First-principles data

Q: What does LAK give for monoclinic VAg3O4?
A: The calculated direct band gap is 1.68 eV.

Q: What does r²SCANh give for Na2In2SiS6 (space group Cc) (on the r2SCAN structure)?
A: The calculated direct band gap is 3.48 eV.
In the lab, it shows a band gap of 3.27 eV (monoclinic).

Task: estimate the SCAN result for rock salt InTe.
Answer: frequency of the q = 0 transverse optical mode 83.3 cm^-1

Task: estimate the HSE06+D3 result for perovskite MgKF3.
Answer: unit-cell parameter a 3.959 Å
Experiment gives MgKF3 (Pm-3m) a = 4.01 Å (E2_1 (perovskite type)).

Q: What does optB88-vdW give for CrLiGe2O6 (space group P21/c, #14)?
A: The K0 is 106 GPa.

Q: What does AM05 give for Zn2GeO4 (space group R-3)?
A: The V/N is 13.4 Å3/atom.
Experiment gives Zn2GeO4 (R-3) a volume of 13.41 Å³/atom (diffraction).

Q: What does B3LYP give for UO2 (space group Fm-3m) (on the r2SCAN+U structure)?
A: The calculated direct band gap is 2.62 eV.
As measured, UO2 (Fm-3m) has a band gap of 1.87 eV (approximate value).

Q: What does DFT (LDA) give for α-Mo3Bi2O12?
A: The unit-cell parameter a is 7.618 Å, the lattice constant b is 11.126 Å, the c-axis length is 11.775 Å and the lattice angle β is 115.50 deg.

Task: estimate the HSEsol result for CaWO4 (space group I41/a).
Answer: highest Γ phonon frequency (with NAC) 957 cm^-1

Q: What does DFT (PBEsol) give for c-BN?
A: The unit-cell parameter a is 3.606 Å.
As measured, it has a = 3.62 Å (cubic).

Q: What does AM05 give for AlB2-type MnB2 (space group P6/mmm)?
A: The site-resolved spin magnetic moment of Mn is 2.02 Bohr magnetons.
In experiments on MnB2 (P6/mmm), the ordered moment is 2.6 μB (for Mn, 77 K).

Q: What does MS2 give for spinel Cr2CdSe4 (space group Fd-3m, #227)?
A: The net magnetic moment μ is 0.86 μ_B/atom.
As measured, it has a saturation moment per atom of 0.803 μB (spinel).

Q: What does hybrid DFT (HSE06) give for LiOH (space group P4/nmm, #129)?
A: The V/N is 9.5 Å3/atom.
In the lab, it shows a volume of 9.08 Å³/atom (diffraction).

Task: estimate the r²SCANh result for NiNb2O6 (space group Pbcn).
Answer: net magnetic moment μ 0.22 μ_B/atom

Task: estimate the vdW-DF2 result for 3C-AlN.
Answer: V/N 10.9 Å3/atom
In experiments on AlN (P63mc), the volume is 10.43 Å³/atom (diffraction).

Task: estimate the revPBE result for alpha-Zn2BaAs2 (space group Pnma, #62).
Answer: calculated electronic band gap 0.42 eV
In the lab, Zn2BaAs2 (tetragonal ThCr2Si2-type (beta), I4/mmm) shows a band gap of 0.23 eV (ceramic, four-probe dc conductivity).

Q: What does r²SCAN-L give for BiTeCl (space group P63mc)?
A: The ΔEf is -0.70 eV/atom.
In the lab, it shows a formation enthalpy of -165.2 kJ/mol, or -0.5709 eV/atom (298 K, from decomposition vapour pressure data).

Q: What does DFT (r2SCAN) give for TlAsS2 (space group P21/c, #14)?
A: The ΔEf is -0.33 eV/atom.

Task: estimate the BEEF-vdW result for hexagonal InSc3 (space group P63/mmc, #194).
Answer: longitudinal velocity of sound 5.07 km/s, transverse sound speed cT 2.98 km/s and Debye temperature 344 K
As measured, it has a Debye temperature of 343 K (from elastic constants, sound velocity).

Q: What does r²SCANh give for Ca10Ge16B6O51 (space group Pba2, #32)?
A: The ΔEf is -2.45 eV/atom.

Task: estimate the r²SCAN0 result for scheelite-type MoSrO4.
Answer: unit-cell parameter a 5.389 Å and c-axis length 11.919 Å
In the lab, it shows a = 5.38, c = 11.97 Å (scheelite type).

Task: estimate the AM05 result for ScOs2 (space group P63/mmc).
Answer: V/N 16.2 Å3/atom

Task: estimate the r²SCAN+D4 result for cubic Laves phase Mo2Zr.
Answer: unit-cell parameter a 7.583 Å
Measurements on it find a = 7.587 Å (MgCu2 type (C15)).

Q: What does hybrid DFT (HSE06) give for rock salt TmTe (explicit 4f valence electrons) (remark: without LO-TO splitting)?
A: The maximum zone-center phonon frequency (no LO-TO splitting) is 101 cm^-1.
When it is measured, the zone-centre TO phonon is 115 cm⁻¹ (IR reflectivity).

Task: estimate the DFT (PBEsol) result for α-Zr.
Answer: isotropic shear modulus 32.7 GPa, polycrystalline elastic modulus E 88.4 GPa, ν_iso 0.352, c11 151 GPa, c12 67.6 GPa and c13 72.8 GPa
In experiments on it, the shear modulus is 34.5 GPa (hcp), the Young's modulus is 98 GPa (hcp), the Poisson's ratio is 0.35 (α (hcp), 298 K), the C11 is 143.4 GPa (single crystal, ultrasonic), the C12 is 72.5 GPa (alpha, hcp, single crystal, 292.85 K, adiabatic) and the C13 is 65.3 GPa (single crystal, 298 K).

Q: What does revPBE+D3 give for Pt2B (space group P63/mmc, #194)?
A: The ΔEf is -0.17 eV/atom.

Task: estimate the BLYP result for tetragonal BiOBr (space group P4/nmm, #129) (remark: it relaxed far from the starting structure; the highest polar mode's).
Answer: frequency of the q = 0 transverse optical mode 464 cm^-1

Task: estimate the DFT (PBE) result for chalcopyrite AlCuS2.
Answer: unit-cell parameter a 5.334 Å and c-axis length 10.558 Å
As measured, it has a = 5.323, c = 10.44 Å (chalcopyrite, 298 K).

Task: estimate the vdW-DF3-opt2 result for K4Nb2S11 (space group Pca21).
Answer: unit-cell parameter a 13.066 Å, lattice constant b 7.385 Å and c-axis length 17.756 Å
Experiment gives K4Nb2S11 (Pca21) a = 13.107, b = 7.471, c = 17.966 Å (293 K, diffraction, on the paper's own axes).

Task: estimate the BEEF-vdW result for beta-Ga2O3 (space group C2/m, #12).
Answer: unit-cell parameter a 12.509 Å, lattice constant b 3.097 Å, c-axis length 5.897 Å and lattice angle β 103.67 deg
Experimentally, it has a = 4.982, c = 13.433 Å (298 K, on the paper's own axes).

Task: estimate the r²SCAN0 result for monoclinic AlNa3F6.
Answer: calculated electronic band gap 10.82 eV

Task: estimate the RPBE result for rhombohedral Bi2Se3 (space group R-3m, #166) (remark: it relaxed far from the starting structure).
Answer: unit-cell parameter a 4.233 Å and c-axis length 36.234 Å
In experiments on Bi2Se3 (R-3m), a = 4.14, c = 28.6 Å (Sb2Te3 type).